Simulation summary

PBEsol run on W2Au (space group No. 139) finished: volume per atom = 16.0 A^3/atom
HSE06 run on Zr6Co4AgAu (space group No. 139) finished: volume per atom = 17.1 A^3/atom
r2SCAN+rVV10 run on Ir5Ni3 (space group No. 119) finished: N(E) within ~0.2 eV of EF = 1.564 states/eV per atom
HSE12 run on CoNi (space group Pmma), at 10 GPa finished: magnetic moment per atom = 1.32 μB per atom [experimental value: CoNi (alloy, Fm-3m) at ambient pressure: saturation moment per atom = 1.235 μB (magnetic induction)]
PBEsol run on PdRuF6 (space group No. 147) finished: formation energy from the elements = -1.44 eV atom⁻¹
WC run on antifluorite Rb2O (space group Fm-3m), at 1.5 GPa finished: volume per atom = 23.8 A^3/atom [experimental value: Rb2O (Fm-3m) at ambient pressure: volume = 25.52 Å³/atom (diffraction)]
HSE06+D3 run on C2H6O6 (space group No. 14) finished: volume per atom = 8.2 A^3/atom [experimental value: volume = 8.76 Å³/atom (100 K, diffraction)]
SCAN run on Ru3Te2 (space group No. 155) finished: volume per atom = 19.1 A^3/atom
optB86b-vdW run on PbZrO3 (space group No. 99) finished: harmonic average of the effective mass of holes over crystal directions = 0.591 m_0
MVS run on Mo3Ta5 (space group No. 123) finished: N(E) within ~0.2 eV of EF = 0.885 states/eV per atom
HSE12s run on KAg2AsO4 (space group No. 23) finished: calculated Eg^dir = 3.111 eV
PET-OMat-S (machine-learned potential) run on Pb3Hg2S4Se (space group No. 160) (remark: without LO-TO splitting) finished: highest optical phonon frequency at Γ = 225 1/cm
r2SCAN+D4 run on C4Br6 (space group No. 166), at 4.5 gigapascals finished: volume per atom = 21.3 A^3/atom
rev-vdW-DF2 run on Sn3SSe3Te2 (space group P3m1), P3m1 order with 12% unlike pairs finished: formation energy from the elements = -0.25 eV atom⁻¹
r2SCAN run on Ag2HgBr2I2 (space group No. 1) finished: bulk modulus B = 14 GPa
r2SCAN run on NbRh5 (space group No. 65), ε_biax = -2.4% in the (010) plane finished: d_max from Nb to its first coordination shell = 2.747 Å, (010) out-of-plane strain = 2.364 %
PBEsol run on Zn3PbCd6S2Te8 (space group No. 1) finished: formation energy from the elements = -0.38 eV atom⁻¹
HSE06 run on ZnInGaSe3Te (space group No. 1), uniaxial strain ∥ [100]: -2.4% finished: d_max from Se to its first coordination shell = 2.612 Å, mean lateral strain ε_lat = 0.776 %
rev-vdW-DF2 run on Ge4SSe2Te (space group Pm) finished: harmonic average of the effective mass of holes over crystal directions = 0.314 m_0
r2SCAN run on CuZnO2 (space group No. 156), uniaxial strain ∥ [1-100]: +1% finished: cell length a = 3.212 Å, lattice parameter c = 5.243 Å, theoretical density = 5.747 g/cc, mean NN distance = 1.943 Å, shortest Zn–neighbor distance in the first coordination shell = 1.949 Å, d_max from Zn to its first coordination shell = 2.006 Å
PBEsol run on Ba3Mn2S6 (space group No. 139), AFM stacking of FM (110) layers finished: magnetic moment per atom = 0.00 μB per atom
HSE06 run on stannite Ag2ZnSnS4, at 4.5 gigapascals finished: calculated energy gap = 1.53 eV
HSE06 run on hexagonal WSi2, uniaxial strain ∥ [1-100]: +1.6% finished: calculated energy gap = 0.37 eV [experimental value: WSi2 (hexagonal, P6222): band gap = 0.4 eV (film, resistivity vs temperature)]
LDA run on Na5CuN2 (space group No. 139), uniaxial strain ∥ [001]: -0.5% finished: N(E) within ~0.2 eV of EF = 0.386 states/eV per atom, elastic strain energy = 0.272 meV atom⁻¹, uniaxial stress (tension positive) = -0.643 GPa
OFR2 run on HfTiAsSb (space group No. 186) finished: formation energy from the elements = -0.70 eV atom⁻¹
PBEsol run on Y6Ir3CoNi2Zn3 (space group No. 44), uniaxial strain ∥ [001]: -2.25% finished: volume per atom = 18.5 A^3/atom
PBEsol run on Co5Cu2Ag7 (space group No. 123) finished: magnetic moment per atom = 0.62 μB per atom
PBEsol run on MgZn4Se4Te (space group No. 44), (001) plane strained biaxially by -3.6%, remaining dimensions unchanged (remark: doubtful) finished: harmonic average of the effective mass of holes over crystal directions = 0.291 m_0
r2SCAN run on ZnInGeAs3 (space group No. 8), ε_biax = +3% in the (001) plane finished: N(E) within ~0.2 eV of EF = 0.026 states/eV per atom, elastic strain energy = 14.84 meV atom⁻¹, average in-plane stress (σxx + σyy)/2 (tensile > 0) = 3.144 GPa
HISS run on CaRh3Ge2 (space group No. 191) (remark: doubtful: differences from other cells or methods may come from unequal k-meshes, smearings or other settings) finished: N(E) within ~0.2 eV of EF = 0.282 states/eV per atom
r2SCAN run on AlHf2NbO8 (space group No. 119) finished: volume per atom = 12.0 A^3/atom
r2SCAN run on In4GaN5 (space group I4/m), -0.8% uniaxial strain along [100] finished: elastic strain energy = 0.630 meV atom⁻¹, uniaxial stress (tension positive) = -1.946 GPa